Simulation summary

Q: What does MACE-MPA-0 (machine-learned potential) give for NbMo2CrN4 (P-3m1)?
A: The formation enthalpy is -0.56 eV/atom.

Task: estimate the PBEsol result for GaAlP2 (P-4m2).
Answer: mean atomic volume 20.3 Å3/atom

Q: What does PBE+D3(BJ) give for In8P5As3 (Pm) (remark: doubtful: the gap is so narrow that the bands may be inverted)?
A: The average electron effective mass is 0.02 m0.

Task: estimate the PET-MAD-S 1.6 (machine-learned potential) result for HfZrTiN3 (P3m1) (-1% uniaxial strain along [0001]).
Answer: mean atomic volume 11.1 Å3/atom

Task: estimate the PBE result for antifluorite Li2Te (Fm-3m).
Answer: mean atomic volume 23.1 Å3/atom
As measured, it has a volume of 22.93 Å³/atom (diffraction).

Q: What does r2SCAN give for rutile magnesium difluoride (remark: without LO-TO splitting)?
A: The highest-frequency Γ mode without LO–TO splitting is 518 cm⁻¹.
When it is measured, the highest zone-centre phonon is 515 cm⁻¹ (polarized Raman scattering at room temperature).

Task: estimate the PET-OMAD-S (machine-learned potential) result for MgCdSn2O6 (R3).
Answer: mean atomic volume 12.1 Å3/atom

Q: What does PBE give for B20 manganese silicide (P2_13)?
A: The density of states within about 0.2 eV of the Fermi energy is 0.607 states/eV per atom, the spin polarization near the Fermi level is -54.40 % and the maximum site-projected spin moment is 1.046 Bohr magnetons.
In the lab, it shows an ordered moment of 0.4 μB (cubic B20, for Mn, 0 K).

Task: estimate the PBE+D3(BJ) result for Mo4SSe7 (P3m1).
Answer: mean atomic volume 19.4 Å3/atom

Q: What does PBE give for tiemannite (mercuric selenide) (remark: without LO-TO splitting)?
A: The highest-frequency Γ mode without LO–TO splitting is 111 cm⁻¹.
When it is measured, the highest zone-centre phonon is 132 cm⁻¹ (far-infrared reflectivity).

Task: estimate the LAK result for a sheet of GeS.
Answer: electron affinity χ 2.93 eV

Q: What does PBE+U give for Gd3CoNi (C2/m)?
A: The lattice constant a is 13.35 Å, the b is 3.794 Å, the lattice parameter c is 9.656 Å and the angle between the a and c axes of the conventional cell is 108.5 deg.
Experiment gives it a = 13.4, b = 3.81, c = 9.537 Å (powder X-ray diffraction, on the paper's own axes).

Q: What does PBE give for Tb2BiO2 (I4/mmm) (-1.5% biaxial strain in the (100) plane)?
A: The density of states within about 0.2 eV of the Fermi energy is 1.734 states/eV per atom, the spin polarization near the Fermi level is -92.53 %, the maximum site-projected spin moment is 5.762 Bohr magnetons and the average in-plane stress (tensile positive) is -1.461 GPa.

Q: What does PBEsol give for LiIn3 (Pm-3m) (remark: doubtful)?
A: The average electron speed at the Fermi level is 10.72 10⁵ m/s.

Task: estimate the PET-OMat-S (machine-learned potential) result for Bi4Ti3O12 (BIT) (C2/m) (+0.8% biaxial strain in the (001) plane).
Answer: mean atomic volume 13.6 Å3/atom
In experiments on unstrained Bi4Ti3O12 (Fmmm), the volume is 12.97 Å³/atom (diffraction).

Task: estimate the PBE result for CoPt4Ni3Si8 (Pm).
Answer: lattice constant a 5.392 Å, b 3.471 Å, lattice parameter c 11.73 Å, ρ_calc 9.382 g/cm³, mean NN distance 2.344 Å and angle between the a and c axes of the conventional cell 90.10 deg

Task: estimate the PBE result for α-tungsten diphosphide (+2.4% uniaxial strain along [001]).
Answer: density of states within about 0.2 eV of the Fermi energy 0.262 states/eV per atom, E_strain 7.572 meV per atom and uniaxial stress (tension positive) 6.925 GPa

Q: What does SevenNet-l3i5 (machine-learned potential) give for Cd3Zn2S5 (I4/mmm) (on the lattice of Mg3Zn2S5) (remark: without LO-TO splitting)?
A: The highest-frequency Γ mode without LO–TO splitting is 299 cm⁻¹.

Task: estimate the PBE result for Al6AsP2Sb3 (Cm) (-0.8% uniaxial strain along [001]).
Answer: lattice constant a 7.214 Å, b 12.54 Å, lattice parameter c 7.191 Å, ρ_calc 3.587 g/cm³, mean NN distance 2.479 Å and shortest P–X distance (X in the first shell) 2.389 Å

Q: What does PET-OMat-S (machine-learned potential) give for CrZrN2 (P4/mmm)?
A: The mean atomic volume is 10.9 Å3/atom.

Task: estimate the rev-vdW-DF2 result for NbWS4 (P-6m2).
Answer: density of states within about 0.2 eV of the Fermi energy 0.434 states/eV per atom

Q: What does MACE-MPA-0 (machine-learned potential) give for Mo2MnFe (P4/mmm)?
A: The formation enthalpy is 0.13 eV/atom.

Q: What does PET-OMAD-S (machine-learned potential) give for CdAgCu2 (P4/mmm)?
A: The formation enthalpy is 0.06 eV/atom.

Task: estimate the PBE result for Sr2ZrTiO6 (P4/mcc).
Answer: average electron effective mass 0.78 m0